Computed values

BEEF-vdW run on orthorhombic PbBi2S4 (space group Pnma) (remark: it relaxed far from the starting structure) finished: volume = 27 Å³ per atom [experiment: volume = 25.19 Å³/atom (diffraction)]
r2SCAN run on trigonal Cu3Mg(OH)6Cl2 (space group P-3m1) finished: volume = 11 Å³ per atom [experiment: volume = 10.88 Å³/atom (293 K, diffraction)]
revPBE+D3 run on antifluorite magnesium plumbide finished: volume = 26 Å³ per atom [experiment: volume = 26.62 Å³/atom (diffraction)]
r2SCAN0 run on tetragonal sodium thioantimonate (space group P-421c) finished: volume = 23 Å³ per atom [experiment: volume = 23.39 Å³/atom (diffraction)]